formula, space group, system, method, remark, volume [Å³/atom], expt.
Sn2STe, Cm, -, PBEsol, -, 27, -
Ca2InVO6, P2_1/c, -, PBE, -, 12, -
WSTe, R3m, -, PBE+D3(BJ), -, 20, -
RbPbBr3, Pm-3m, at 2 GPa, PBEsol, -, 37, -
V3Co2NiSi3, P3m1, -0.8% uniaxial strain along [1-100], MACE-MPA-0 (machine-learned potential), -, 14, -
PdNi7Si8, Pm, +1% biaxial strain in the (010) plane, GFN1-xTB (tight binding), doubtful: it relaxed to a cell whose proportions differ from the given one's by over 8%, 14, -
MgLa2MoO6, R-3, -, SevenNet-l3i5 (machine-learned potential), -, 13, -
TlAlBi2, P4/mmm, -, SCAN, -, 28, -
L10 TiGa, -, +2.4% uniaxial strain along [001], MACE-MPA-0 (machine-learned potential), -, 16, -
CsRbPb2Cl6, P4/mmm, -, PET-MAD-S 1.6 (machine-learned potential), -, 36, -
Pb2NbZrO6, P4/mmm, -1.5% biaxial strain in the (001) plane, PBE, -, 14, -
tetragonal perovskite SrRuO3, I4/mcm, -1.5% biaxial strain in the (001) plane, PET-OMat-S (machine-learned potential), -, 12, unstrained SrRuO3 (Pnma): volume = 12.08 Å³/atom (diffraction)
Re2MoO9, P4/mmm, -, MACE-MPA-0 (machine-learned potential), -, 14, -
Au2PbS3, Cc, -, PET-OMat-S (machine-learned potential), doubtful, 35, -
simple cubic Bi, Pm-3m, -, PBE, -, 35, Bi (R-3m): volume = 35.38 Å³/atom (diffraction)
CoNiCuSn, P21/m, -, MACE-MPA-0 (machine-learned potential), -, 13, -
cubic CsPbBr3, Pm-3m, -, PET-OMAD-S+D3(BJ) (machine-learned potential), -, 39, volume = 40.45 Å³/atom (diffraction)
LiCl, P6_3mc, at 4 GPa, r²SCAN, -, 18, LiCl (Fm-3m) at ambient pressure: volume = 17.00 Å³/atom (diffraction)
Mn2SSe, P3m1, +1.6% biaxial strain in the (10-10) plane, PET-OMat-S (machine-learned potential), not the ground state, 25, -
CrMnO4, P21/m, +0.8% uniaxial strain along [001], MACE-MPA-0 (machine-learned potential), -, 11, "unstrained CrMnO4 (Cmcm): volume = 12.84 Å³/atom (298 K, diffraction)"
ScInS2Te, Imm2, -, PBEsol, -, 31, -
InScN2, P3m1, at 6 GPa, PBE, -, 15, -
2H-SiC, P6_3mc, +1.2% biaxial strain in the (10-10) plane, PBEsol, -, 11, unstrained SiC (P63mc): volume = 10.34 Å³/atom (diffraction)
Pt4Pd, R-3m, -0.8% biaxial strain in the (0001) plane, EAM (force field), -, 15, -